Formula	Symmetry	System	Method	Remark	Result	observed
tetragonal zinc phosphide	-	(001) in-plane biaxial strain of +1.6%	HSE06@PBE	-	calculated smallest direct gap 0.815 eV	unstrained Zn3P2 (P42/nmc): band gap = 1.5 eV (300 K, direct)
ordered AlTa0.5Nb0.5O4	Cm	(001) in-plane biaxial strain of -1.5%	mBJ	-	calculated band gap 4.43 eV	-
GaAl2	I4/mmm	at 7.5 gigapascals	WC	-	density of states within about 0.2 eV of the Fermi level 0.364 states/eV per atom	-
CaCdF4	P4/mmm	+1.6% biaxial strain in the (100) plane	revPBE	-	calculated smallest direct gap 4.365 eV	-
LiZr2S4	C2/m	(100) in-plane biaxial strain of -1.2%	PET-OMat-S (machine-learned potential)	-	volume 20.2 Å³/atom	-
ordered Ge0.25Si0.75	P3m1	-	GFN1-xTB (tight binding)	-	lowest optical phonon at the zone centre (negative if imaginary) 77.01 cm⁻¹	-
theta-alumina	-	(001) in-plane biaxial strain of -1.5%	rigid-ion Morse (force field)	-	energy relative to the unstrained cell 3.691 meV/atom; mean in-plane stress, positive in tension -4.245 GPa	-
Zr3Co3Ge2Si	P-6	lattice fixed to that of Ti3Co3Ge2Si	PBEsol	-	density of states within about 0.2 eV of the Fermi level 0.625 states/eV per atom	-
InAl4Sb5	R3m	-	vdW-DF2	doubtful: the result may owe much to the strain of another method's geometry	calculated band gap 0.75 eV	-
indium nitride (InN)	-	(0001) in-plane biaxial strain of -0.75%	PBEsol	-	volume 15.4 Å³/atom	unstrained InN (P63mc): volume = 15.39 Å³/atom (diffraction)
NbS2Cl2	C2/m	-	PBE+D3(BJ)	-	shortest distance from Nb to its first shell of neighbours 2.482 Å; longest distance from Nb to its first shell of neighbours 2.872 Å	-
Ti3NiSi4	Pm	-	rSCAN	doubtful: it includes the strain energy of another functional's geometry	formation energy -0.54 eV/atom	-
InGaSe2Te	Cm	-	r²SCAN	-	density of states within about 0.2 eV of the Fermi level 0.164 states/eV per atom	-
arsenic triselenide (As2Se3)	C2/m	-	PBE+D3(BJ)	-	volume 22.9 Å³/atom	volume = 23.13 Å³/atom (diffraction)
NiAg2Al3	P4/mmm	(001) in-plane biaxial strain of +1.5%	PBEsol	-	volume 14.7 Å³/atom	-
potassium lutetium sulfide (KLuS2)	R-3m	-	HSE06@PBE	-	calculated band gap 3.44 eV	optical gap = 4.03 eV (at room temperature, by photoluminescence excitation, on Eu-doped single-crystalline platelets)